{"formula": "ScAgO2", "sg": "P63/mmc", "case": "-1% biaxial strain in the (0001) plane", "xc": "PBEsol", "a-axis length [angstrom]": 3.157, "c-axis length [angstrom]": 12.36, "crystal density [g/cc]": 5.753, "⟨dNN⟩ [angstrom]": 2.067, "shortest center-to-vertex distance in the O coordination polyhedron [angstrom]": 2.058, "first-shell O bond distance (max.) [angstrom]": 2.094}
{"formula": "orthorhombic Ga2CuCaSi", "sg": "Imm2", "xc": "r2SCAN", "a-axis length [angstrom]": 4.041, "lattice parameter b [angstrom]": 4.142, "crystal density [g/cc]": 5.104}
{"formula": "cubic AlIrRuHf", "sg": "F-43m", "xc": "r2SCAN", "a-axis length [angstrom]": 6.242, "crystal density [g/cc]": 13.62, "⟨dNN⟩ [angstrom]": 2.703}
{"formula": "orthorhombic disilver telluride", "sg": "P2_12_12_1", "xc": "r2SCAN", "a-axis length [angstrom]": 4.534, "lattice parameter b [angstrom]": 7.556, "c-axis length [angstrom]": 8.163, "crystal density [g/cc]": 8.155, "⟨dNN⟩ [angstrom]": 2.808, "average distance from Te to its 6 nearest neighbors [angstrom]": 2.871, "experiment": "Ag2Te (hessite, P21/c): density 8.4 g/cm³"}
{"formula": "trigonal Zn4SSe3", "sg": "P3m1", "case": "pressure: 4.5 GPa", "xc": "HSE06", "a-axis length [angstrom]": 3.895, "c-axis length [angstrom]": 12.81, "crystal density [g/cc]": 5.234, "⟨dNN⟩ [angstrom]": 2.374, "shortest center-to-vertex distance in the Se coordination polyhedron [angstrom]": 2.403, "first-shell Se bond distance (max.) [angstrom]": 2.427}
{"formula": "monoclinic BaHBrCl", "sg": "Pm", "case": "under biaxial strain of -1% in the (001) plane", "xc": "r2SCAN", "a-axis length [angstrom]": 5.276, "lattice parameter b [angstrom]": 5.325, "c-axis length [angstrom]": 7.658, "crystal density [g/cc]": 3.916, "⟨dNN⟩ [angstrom]": 2.501, "shortest center-to-vertex distance in the Ba coordination polyhedron [angstrom]": 3.239}
{"formula": "orthorhombic Zn3Cd2S2Se3", "sg": "Imm2", "case": "-0.75% uniaxial strain parallel to [010]", "xc": "r2SCAN", "a-axis length [angstrom]": 4.030, "lattice parameter b [angstrom]": 4.018, "c-axis length [angstrom]": 29.13, "crystal density [g/cc]": 5.083, "⟨dNN⟩ [angstrom]": 2.461, "shortest center-to-vertex distance in the S coordination polyhedron [angstrom]": 2.368}
{"formula": "trigonal AlGaNP", "sg": "P3m1", "case": "pressure: 4.5 GPa", "xc": "r2SCAN", "a-axis length [angstrom]": 3.467, "c-axis length [angstrom]": 5.742, "crystal density [g/cc]": 3.937, "⟨dNN⟩ [angstrom]": 2.013, "shortest center-to-vertex distance in the N coordination polyhedron [angstrom]": 1.867, "first-shell N bond distance (max.) [angstrom]": 2.082}
{"formula": "pyrite-type ruthenium(IV) sulfide", "sg": "Pa-3", "xc": "r2SCAN", "a-axis length [angstrom]": 5.630, "crystal density [g/cc]": 6.148, "⟨dNN⟩ [angstrom]": 2.240, "shortest center-to-vertex distance in the Ru coordination polyhedron [angstrom]": 2.360, "first-shell Ru bond distance (max.) [angstrom]": 2.360, "experiment": "a = 5.6 Å (pyrite, 298 K, X-ray diffraction), density 6.248 g/cm³ (pyrite, 298 K, X-ray diffraction)"}
{"formula": "orthorhombic AgSbSe", "sg": "Pnma", "xc": "r2SCAN", "a-axis length [angstrom]": 12.83, "lattice parameter b [angstrom]": 4.337, "c-axis length [angstrom]": 6.360, "crystal density [g/cc]": 5.791, "⟨dNN⟩ [angstrom]": 2.596}
{"formula": "orthorhombic Pt2ScYMg", "sg": "F222", "xc": "r2SCAN", "a-axis length [angstrom]": 5.827, "lattice parameter b [angstrom]": 5.834, "c-axis length [angstrom]": 12.20, "crystal density [g/cc]": 8.780, "⟨dNN⟩ [angstrom]": 2.780, "average distance from Y to its 8 nearest neighbors [angstrom]": 3.205}
{"formula": "cubic AlCoIrTi", "sg": "F-43m", "xc": "r2SCAN", "a-axis length [angstrom]": 5.992, "crystal density [g/cc]": 10.07, "⟨dNN⟩ [angstrom]": 2.595}
{"formula": "tetragonal SnIn", "sg": "P4/mmm", "xc": "r2SCAN", "a-axis length [angstrom]": 3.200, "c-axis length [angstrom]": 5.258, "crystal density [g/cc]": 7.204, "⟨dNN⟩ [angstrom]": 3.200}
{"formula": "ε-tetramanganese nitride", "xc": "r2SCAN", "a-axis length [angstrom]": 3.984, "crystal density [g/cc]": 6.139, "⟨dNN⟩ [angstrom]": 2.157, "shortest center-to-vertex distance in the Mn coordination polyhedron [angstrom]": 1.992, "first-shell Mn bond distance (max.) [angstrom]": 2.817, "experiment": "a = 3.871 Å (perovskite, 293 K), density 6.789 g/cm³ (X-ray density)"}
{"formula": "wurtzite gallium monophosphide", "case": "under biaxial strain of +1.5% in the (11-20) plane", "xc": "r2SCAN", "a-axis length [angstrom]": 3.879, "c-axis length [angstrom]": 6.431, "crystal density [g/cc]": 4.036, "⟨dNN⟩ [angstrom]": 2.368, "shortest center-to-vertex distance in the P coordination polyhedron [angstrom]": 2.368, "first-shell P bond distance (max.) [angstrom]": 2.397, "experiment": "GaP (P63mc): a = 3.842, c = 6.335 Å (nanostructure, synchrotron X-ray diffraction); unstrained GaP (zincblende, F-43m): density 4.13 g/cm³ (300 K)"}
{"formula": "rhombohedral caesium tin bromide", "sg": "R-3c", "xc": "HSE06", "a-axis length [angstrom]": 8.307, "c-axis length [angstrom]": 20.02, "crystal density [g/cc]": 4.093, "⟨dNN⟩ [angstrom]": 3.111, "average distance from Cs to its 9 nearest neighbors [angstrom]": 4.008}
{"formula": "trigonal TiNb2SiC4", "sg": "P3m1", "case": "+2.4% uniaxial strain parallel to [11-20]", "xc": "r2SCAN", "a-axis length [angstrom]": 3.351, "c-axis length [angstrom]": 10.55, "crystal density [g/cc]": 4.953, "⟨dNN⟩ [angstrom]": 1.994, "shortest center-to-vertex distance in the Nb coordination polyhedron [angstrom]": 2.057, "first-shell Nb bond distance (max.) [angstrom]": 2.099}
{"formula": "cubic GaCoMnNb", "sg": "F-43m", "xc": "PBEsol", "a-axis length [angstrom]": 5.873, "crystal density [g/cc]": 9.066, "⟨dNN⟩ [angstrom]": 2.543, "average distance from Nb to its 8 nearest neighbors [angstrom]": 2.543}
{"formula": "beta-cristobalite-type germanium oxide", "sg": "I-42d", "case": "under biaxial strain of +3% in the (001) plane", "xc": "r2SCAN", "a-axis length [angstrom]": 5.210, "c-axis length [angstrom]": 7.324, "crystal density [g/cc]": 3.496, "out-of-plane strain normal to (001) [%]": -2.788, "experiment": "unstrained GeO2 (phase not stated): density 4.228 g/cm³ (298 K)"}
{"formula": "BaSr4O5", "sg": "C2/m", "xc": "r2SCAN", "a-axis length [angstrom]": 12.30, "lattice parameter b [angstrom]": 3.698, "c-axis length [angstrom]": 9.095, "crystal density [g/cc]": 5.243, "⟨dNN⟩ [angstrom]": 2.554, "cell angle beta (conventional cell) [degrees]": 119.6}
{"formula": "monoclinic Al2GaInSb2As2", "sg": "Cm", "case": "+3.6% uniaxial strain parallel to [010]", "xc": "HSE06", "a-axis length [angstrom]": 14.01, "lattice parameter b [angstrom]": 4.400, "c-axis length [angstrom]": 7.319, "crystal density [g/cc]": 4.737, "⟨dNN⟩ [angstrom]": 2.554, "shortest center-to-vertex distance in the Sb coordination polyhedron [angstrom]": 2.631}
{"formula": "tetragonal PbCs2Br2At2", "sg": "I4/mmm", "case": "pressure: 1.5 GPa", "xc": "r2SCAN", "a-axis length [angstrom]": 5.802, "crystal density [g/cc]": 5.502, "⟨dNN⟩ [angstrom]": 3.244, "mean Br-site bond distance (CN = 2) [angstrom]": 2.901}
{"formula": "rhombohedral Ba4As2HBr", "sg": "R-3m", "case": "under biaxial strain of +3% in the (0001) plane", "xc": "r2SCAN", "a-axis length [angstrom]": 4.900, "c-axis length [angstrom]": 40.95, "crystal density [g/cc]": 4.564, "⟨dNN⟩ [angstrom]": 3.260, "shortest center-to-vertex distance in the Br coordination polyhedron [angstrom]": 3.562, "first-shell Br bond distance (max.) [angstrom]": 3.562}
{"formula": "monoclinic iridium dinitride", "sg": "P2_1/c", "case": "+2.4% uniaxial strain parallel to [010]", "xc": "HSE06", "a-axis length [angstrom]": 4.787, "lattice parameter b [angstrom]": 4.988, "c-axis length [angstrom]": 4.827, "crystal density [g/cc]": 13.33, "⟨dNN⟩ [angstrom]": 1.624, "shortest center-to-vertex distance in the Ir coordination polyhedron [angstrom]": 2.030}
{"formula": "WRu2Zn", "sg": "Fm-3m", "case": "at 7.5 GPa", "xc": "r2SCAN", "a-axis length [angstrom]": 6.026, "crystal density [g/cc]": 13.70, "⟨dNN⟩ [angstrom]": 2.610, "shortest center-to-vertex distance in the W coordination polyhedron [angstrom]": 2.610, "first-shell W bond distance (max.) [angstrom]": 2.610, "volumetric strain [%]": -2.495}
{"formula": "orthorhombic BeHgMgS3", "sg": "Imm2", "xc": "HSE06", "a-axis length [angstrom]": 3.796, "lattice parameter b [angstrom]": 3.818, "c-axis length [angstrom]": 17.01, "crystal density [g/cc]": 4.448, "⟨dNN⟩ [angstrom]": 2.319, "shortest center-to-vertex distance in the Hg coordination polyhedron [angstrom]": 2.529}
{"formula": "tetragonal TiHfP", "sg": "P4/nmm", "xc": "r2SCAN", "a-axis length [angstrom]": 3.642, "c-axis length [angstrom]": 7.227, "crystal density [g/cc]": 8.915, "⟨dNN⟩ [angstrom]": 2.619, "average distance from Hf to its 5 nearest neighbors [angstrom]": 2.705}
{"formula": "cubic CuNiTe", "sg": "F-43m", "case": "pressure: 20 GPa", "xc": "r2SCAN", "a-axis length [angstrom]": 5.583, "crystal density [g/cc]": 9.538, "⟨dNN⟩ [angstrom]": 2.417, "shortest center-to-vertex distance in the Te coordination polyhedron [angstrom]": 2.417, "first-shell Te bond distance (max.) [angstrom]": 2.417, "volumetric strain [%]": -11.99}
{"formula": "InN", "sg": "F-43m", "xc": "r2SCAN", "a-axis length [angstrom]": 5.004, "crystal density [g/cc]": 6.828, "⟨dNN⟩ [angstrom]": 2.167, "shortest center-to-vertex distance in the In coordination polyhedron [angstrom]": 2.167, "first-shell In bond distance (max.) [angstrom]": 2.167, "experiment": "a = 4.98 Å (cubic, 300 K), density 6.97 g/cm³ (cubic, X-ray)"}
{"formula": "monoclinic BiSbGeO5", "sg": "Cm", "xc": "r2SCAN", "a-axis length [angstrom]": 5.397, "lattice parameter b [angstrom]": 15.91, "c-axis length [angstrom]": 5.428, "crystal density [g/cc]": 6.891, "⟨dNN⟩ [angstrom]": 1.902, "cell angle beta (conventional cell) [degrees]": 91.40}
{"formula": "tetragonal CuPdHfGe2", "sg": "I-4m2", "xc": "r2SCAN", "a-axis length [angstrom]": 3.840, "c-axis length [angstrom]": 10.80, "crystal density [g/cc]": 10.29, "⟨dNN⟩ [angstrom]": 2.520}
{"formula": "tetragonal ZnMg4Se5", "sg": "I-4m2", "xc": "r2SCAN", "a-axis length [angstrom]": 4.154, "c-axis length [angstrom]": 29.51, "crystal density [g/cc]": 3.636, "⟨dNN⟩ [angstrom]": 2.540}